{"formula": "Nb3B2 (niobium boride)", "sg": "P4/mbm, No. 127", "xc": "DFT-PBEsol", "volume [Å³/atom]": 12}
{"formula": "Rb12IClBr10", "sg": "C2/m, No. 12", "xc": "DFT-r2SCAN", "volume [Å³/atom]": 36}
{"formula": "ScZrGa2Ge2 (scandium zirconium gallium germanide)", "sg": "Amm2, No. 38", "xc": "DFT-PBEsol", "volume [Å³/atom]": 17}
{"formula": "ordered NbWS2.5Se1.5", "sg": "Pm, No. 6", "xc": "GFN1-xTB (tight binding)", "volume [Å³/atom]": 17}
{"formula": "CuPt-ordered Ga0.5Al0.5As", "xc": "DFT-PBE", "volume [Å³/atom]": 24}
{"formula": "marcasite FeTe2", "xc": "DFT-PBEsol", "volume [Å³/atom]": 20, "expt.": "volume = 21.44 Å³/atom (diffraction)"}
{"formula": "ordered Hg0.4Zn0.6S0.4Te0.6", "sg": "Cm, No. 8", "xc": "SevenNet-l3i5+D3(BJ) (machine-learned potential)", "volume [Å³/atom]": 27}
{"formula": "NbBr4 (niobium bromide)", "sg": "C2/m, No. 12", "xc": "PET-MAD-S 1.6+D3(BJ) (machine-learned potential)", "volume [Å³/atom]": 29, "expt.": "volume = 28.93 Å³/atom (298 K, diffraction)"}
{"formula": "Si3C", "sg": "Pmn21, No. 31", "xc": "PET-OMat-S (machine-learned potential)", "volume [Å³/atom]": 15}
{"formula": "CrB-type CaSi", "xc": "DFT-PBEsol", "volume [Å³/atom]": 23, "expt.": "volume = 24.22 Å³/atom (diffraction)"}
{"formula": "FeNiSe2", "sg": "P-3m1", "xc": "DFT-PBEsol", "volume [Å³/atom]": 14}
{"formula": "ordered W0.5Mo0.5O3", "sg": "Amm2, No. 38", "xc": "DFT-PBEsol", "volume [Å³/atom]": 14}
{"formula": "TiRuO3", "sg": "R3c", "xc": "revPBE", "volume [Å³/atom]": 11}
{"formula": "L12 Pd3Pt", "sg": "Pm-3m, No. 221", "xc": "DFT-PBE", "volume [Å³/atom]": 15}
{"formula": "Fe3Ge2 (iron germanide)", "sg": "P-6m2, No. 187", "xc": "PET-OMat-S (machine-learned potential)", "volume [Å³/atom]": 14}
{"formula": "zincblende ZnTe", "xc": "bond-order (force field)", "volume [Å³/atom]": 27, "expt.": "volume = 28.22 Å³/atom (diffraction)"}